Computed values

compound; space group; system; theory; remark; result; expt.
Cs2PbZn2Se4; C2/m; on the lattice of Cs2PbZn2S4; M11; -; calculated energy band gap 6.5 eV; -
monoclinic Cu₂GaInO₁₆W₄; #5; -; GGA-PBEsol; doubtful; ε(0) 22; -
monoclinic Pt₃S₃Se₅Zr; #6; -; rVV10; -; bulk elastic modulus 42 GPa; -
trigonal CuNiP₂; #164; -; r²SCAN; -; frequency of the lowest Γ-point optical mode (negative values denote imaginary frequencies) 79.55 cm⁻¹; -
tetragonal CuMg₄Pt; #97; -; GGA-PBEsol; -; bulk elastic modulus 72 GPa; -
orthorhombic Pb₂Se₃Sn; #71; -; r²SCAN; without LO-TO splitting; highest-frequency Γ mode without LO–TO splitting 130 cm⁻¹; -
orthorhombic Al₂C₂La₃Y₃; #69; -; PET-OMat-S (machine-learned potential); -; average volume per atom 26 Å3/atom; -
Heusler Co₂ScSn; -; +1.5% biaxial strain in the (001) plane; r²SCAN; -; "average DOS within approximately ±0.2 eV of the Fermi level 0.515 states/eV per atom; average electron speed at the Fermi level 3.735 10⁵ m/s; spin polarisation of the electronic states near the Fermi level 4.24 %; highest spin moment of any atom 0.928 Bohr magnetons; energy difference ΔE with respect to the unstrained lattice 5.124 meV per atom; avg. in-plane stress (+ = tension) 3.574 GPa"; unstrained Co2ScSn (Fm-3m): ordered moment 0.55 μB (for Co, magnetization at 5 K)
rhombohedral AlB₂Ga₂N₅; #160; -; r²SCAN; -; "ρ 4.770 g/cm3; average nearest-neighbor distance 1.706 Å; a-axis length 2.937 Å; c 36.09 Å; N-site bond distance averaged over the first neighbor shell 1.793 Å"; -
rhombohedral Al₃Sc₂Zn; #166; -; r²SCAN; -; "a-axis length 5.342 Å; c 12.79 Å; ρ 3.722 g/cm3; average nearest-neighbor distance 2.782 Å"; -
In3Al2AsN2P2; Cm; -; PET-OMAD-S (machine-learned potential); -; average volume per atom 19 Å3/atom; -
trigonal As₃B₃BiGa; #156; -; BLYP; -; average volume per atom 19 Å3/atom; -
monoclinic AsBa₂ISe₂Sr₂; #10; -; B3LYP; -; "arithmetic mean of the Voigt and Reuss shear moduli 19.36 GPa; Hill-averaged Young's modulus 48.23 GPa; ω_max(Γ) of the simulation cell 144.2 cm⁻¹; mixing enthalpy with respect to P2/m Ba₄AsSe₂I and P2/m Sr₄AsSe₂I 20.97 meV per atom; Poisson's ratio (Hill) 0.245; v_L (polycrystal) 3.591 km s⁻¹"; -
rhombohedral FMg₂N; #166; -; GGA-PBEsol; -; E_f -1.8 eV/atom; -
tetragonal O₂Pb; #141; -; HSE; -; E − E(Pnnm) 55.30 meV per atom; -
tetragonal CdHg₂MgTe₄; #111; -; HSE; -; E_f -0.5 eV/atom; -